Compound, Symmetry, System, Theory, Remark, Result, experimental value
alpha-elemental nitrogen, Pa-3, -, r²SCAN+D3(BJ), without LO-TO splitting, highest Γ-point phonon frequency 2416 cm^-1, highest zone-centre phonon 2328 cm⁻¹ (Raman)
La1 Mg4 Y1, F-43m, -1.5% biaxial strain in the (110) plane, PET-MAD-S 1.6 (machine-learned potential), -, volume 26.5 Å³ per atom, -
Cr1 Mo3 Ti1 Zr1, R3m, -, HSE06, -, formation energy from the elements 0.15 eV atom⁻¹, -
Cl1 Cs2 I5, R-3m, -, LDA, -, volume 40.7 Å³ per atom, -
Ni2Ag3, R-3m, on the lattice of Pt2Ag3, PBEsol, -, total magnetic moment per atom 0.11 μB/atom, -
silicon dioxide (SiO2), P6_322, -, HSE06, -, volume 15.9 Å³ per atom, SiO2 (P3121): volume 12.62 Å³/atom (diffraction)
Ge3 Sn2, R3m, -, r²SCAN-L, -, electronic DOS in a window of about ±0.2 eV centered on the Fermi energy 0.037 states/eV per atom, -
β-TiCu3, -, -3% uniaxial strain along [010], r²SCAN+D3(BJ)-ATM, -, electronic DOS in a window of about ±0.2 eV centered on the Fermi energy 0.621 states/eV per atom; strain-induced change in total energy 5.482 meV atom⁻¹; uniaxial stress (tension positive) -4.910 GPa, -
AlRh, I41/amd, on the lattice of AlCu, PBEsol, -, electronic DOS in a window of about ±0.2 eV centered on the Fermi energy 0.712 states/eV per atom; ⟨vF⟩ 4.124 10⁵ m/s; direction-averaged ωp 5.618 eV; intraband plasma energy for polarisation parallel to the basal plane 5.574 eV; intraband plasma energy for polarisation parallel to the c axis 5.704 eV; direction-averaged resistivity scaling figure of merit (ρ0λ) 8.344 10⁻¹⁶ Ω m², -
caesium tetrafluoroaluminate (CsAlF4), P4/mmm, -, HSE06, without LO-TO splitting, highest Γ-point phonon frequency 685 cm^-1, -
cubic BZO, Pm-3m, -, HSE06, -, calculated energy gap 4.71 eV, "band gap 4.97 eV (powder, 295 K, diffuse reflectance)"
LaIrIn3, I4mm, -, N12, -, formation energy from the elements -0.39 eV atom⁻¹, -
Ga5AlP4As2, P3m1, -, LDA, -, direction-averaged hole mass mh (harmonic mean) 0.192 m₀, -
Mo1 Ni2 Pt1, I-4m2, -, SevenNet-0 (machine-learned potential), doubtful: it relaxed to a cell whose proportions differ from the given one's by over 8%, formation energy from the elements -0.28 eV atom⁻¹, -
Hf1 O4 Zn2, C2/m, "+1% biaxial strain in the (010) plane, other dimensions held", r2SCAN, -, strain-induced change in total energy 2.388 meV atom⁻¹; avg. in-plane stress (+ = tension) 3.010 GPa, -
La2 Lu1 O6 Y1, P-6m2, -, r²SCAN+D3(BJ), -, static relative permittivity 13.5, -
Al1 N1 O1 Zn1, Pca2_1, -, PBEsol, -, Debye temperature from elastic constants 605.9 K, -
MgZn2O3, Immm, -, PBEsol, -, volume 9.6 Å³ per atom, -
CsK3S2, P-4m2, -, MACE-MPA-0 (machine-learned potential), -, stiffness matrix element C44 4.95 GPa; νH 0.306; aggregate compressional wave velocity VP 3.414 km/s; shear sound speed (polycrystalline) 1.804 km/s; Debye temperature from elastic constants 178.5 K, -
CsAgPdO2, C2/m, -, PBEsol, without LO-TO splitting, highest Γ-point phonon frequency 530 cm^-1, -
Al2 Ba2 Ga2 S1 Se7, Cm, -, r2SCAN, -, formation energy from the elements -1.42 eV atom⁻¹, -
Ag2 Au2 Ba1 Ca1, P-3m1, -, PBEsol, -, stiffness matrix element C33 65.75 GPa; stiffness matrix element C44 18.70 GPa; νH 0.342; aggregate compressional wave velocity VP 3.031 km/s; shear sound speed (polycrystalline) 1.484 km/s; Debye temperature from elastic constants 170.3 K, -
CsLiZnO2, I-4m2, -, HSE06, -, calculated energy gap 4.15 eV, -
Br1 Cl2 Cs2 Cu2 I1, Amm2, -, PBEsol, -, "average high-frequency dielectric constant 4.011; n_avg (long-wavelength limit, mean over directions) 2.003", -